First-principles data

We ran r²SCAN on Nb3Ni4 (I4/mmm) and found that its N(E) within ~0.2 eV of E_F is 0.605 states/eV per atom.

When Cs2AuBi (Cmcm) (ε_biax = +3% in the (001) plane, all other strains zero) is calculated with DD-RSH-CAM, the theoretical band-gap energy is 1.27 eV.

When TaMo3Se6Te2 (P3m1) is calculated with r2SCAN+D3(BJ), the N(E) within ~0.4 eV of E_F is 0.207 states/eV per atom, the spin polarisation of the electronic states near the Fermi level is -2.85 % and the maximum spin magnetic moment on a single atom is 0.403 Bohr magnetons.

When alpha-TiAu ((110) in-plane biaxial strain of -3%) is calculated with PET-OMAD-S (machine-learned potential), the V/N is 15.7 Å^3/atom. Measurements on unstrained TiAu (Pm-3m) find a volume of 17.23 Å³/atom (diffraction).

We ran r²SCAN on MgCu2SiS2TeSe (Cc) and found that its density is 4.290 g/cm3, its average nearest-neighbor distance is 2.312 Å, its a is 10.84 Å, its b-axis length is 7.881 Å, its c-axis lattice parameter is 8.159 Å and its lattice parameter β (conventional cell) is 90.40 °.

We ran r²SCAN on ZrTl2Ga (I4/mmm) and found that its theoretical band-gap energy is 0.00 eV.

When Ca2TiO3F2 (P4/nmm) is calculated with HSE, the V/N is 12.9 Å^3/atom.

When Ag2Al2S3Te (C2) is calculated with GGA-PBEsol (remark: doubtful), the m_h* (harmonic average over directions) is 0.426 m0.

We ran WC on NaLiZnS2 (P3m1) (+0.75% biaxial strain in the (0001) plane) and found that its m_h* (harmonic average over directions) is 0.684 m0.

We ran GW (G₀W₀@HSE06) on W3S2Se2Te2 (P3m1) (P = 0.5 GPa) and found that its theoretical band-gap energy is 1.15 eV.

We ran HSEsol on Ag2Cu7 (Immm) and found that its N(E) within ~0.2 eV of E_F is 0.254 states/eV per atom.

When Sc4ZrFe5 (P4/mmm) (P = 4 GPa) is calculated with HSE (remark: doubtful), the N(E) within ~0.2 eV of E_F is 0.621 states/eV per atom, the spin polarisation of the electronic states near the Fermi level is -26.71 % and the maximum spin magnetic moment on a single atom is 2.941 Bohr magnetons.

We ran SOGGA on V4InAlC2 (P-6m2) (P = 6 GPa) and found that its N(E) within ~0.2 eV of E_F is 0.567 states/eV per atom.

When PbGe3Te4 (R3m) (P = 3 GPa) is calculated with PBEsol0, the theoretical E_g^dir is 1.503 eV and the median energy of optical transitions is 2.991 eV.

We ran HSE on LaAuZnSb2 (P3m1) and found that its V/N is 27.9 Å^3/atom.

When TaNb2W5 (Amm2) is calculated with r²SCAN, the density is 16.10 g/cm3, the average nearest-neighbor distance is 2.775 Å, the a is 6.426 Å, the b-axis length is 6.419 Å and the c-axis lattice parameter is 12.86 Å.

We ran GGA-PBEsol on BaP3 (P21/c) and found that its V/N is 24.2 Å^3/atom.

When CsRb2ReO4 (P-42c) is calculated with HSE (remark: doubtful: it includes the strain energy of another functional's geometry), the ΔE vs. I-4 order is 3.439 meV/atom.

When SrCaIrGaO6 (Cm) (under uniaxial strain of -1% in the [001] direction) is calculated with r²SCAN, the magnetic moment per atom is 0.20 μ_B/atom.

We ran PET-OMAD-S+D3(BJ) (machine-learned potential) on Cs5AuCl4 (C2/m) and found that its incompressibility is 16 GPa.

We ran r²SCAN on MoAg4 (I4/mmm) and found that its density is 10.49 g/cm3, its average nearest-neighbor distance is 2.764 Å, its a is 2.764 Å, its c-axis lattice parameter is 21.86 Å and its average Ag-site bond length (12 nearest neighbors) is 2.877 Å.

When Zr2VCo2Cu (C2/m) is calculated with r²SCAN, the N(E) within ~0.4 eV of E_F is 1.004 states/eV per atom.

When RhAsS (Pmn21) is calculated with GGA-PBEsol, the optical absorption threshold at 10 per micron is 1.448 eV, the optical reflectivity at a wavelength of 589 nm is 49.75 %, the refractive index at a wavelength of 589 nm is 4.810, the extinction coefficient k at 589 nm is 2.128, the refractive index at a wavelength of 193 nm is 1.374 and the extinction coefficient k at 193 nm is 2.100.

We ran AK13 on BaSrHfS4 (Cmmm) (remark: doubtful) and found that its electron effective mass m* is 0.35 m0.

We ran GGA-PBEsol on GeHf4C4Sn (I-4) and found that its V/N is 17.4 Å^3/atom.

When CaSnS2 (Imma) is calculated with mBEEF (remark: doubtful: it includes the strain energy of another functional's geometry), the ΔE vs. P4/mmm order is 24.60 meV/atom.

We ran GGA-PBEsol on Zr2Ta3NbN2 (P4mm) and found that its V/N is 15.1 Å^3/atom.

When cubic Zr3N4 is calculated with LAK (remark: doubtful: it includes the strain energy of another functional's geometry), the ΔE_f is -1.68 eV per atom.

We ran LDA on Sr2Rh2Pd (Immm) (remark: doubtful: it includes the strain energy of another functional's geometry) and found that its ΔE_f is -0.34 eV per atom.

We ran GGA-PBEsol on PtNi3Cu2 (P-3m1) and found that its ΔE_f is -0.04 eV per atom.

We ran GGA-PBEsol on BaNb5O8 (P4/m) ((001) in-plane biaxial strain of +0.75%) and found that its V/N is 12.8 Å^3/atom.

We ran GGA-PBEsol on Ca3BeN2O (P4/mmm) and found that its electron effective mass m* is 0.35 m0.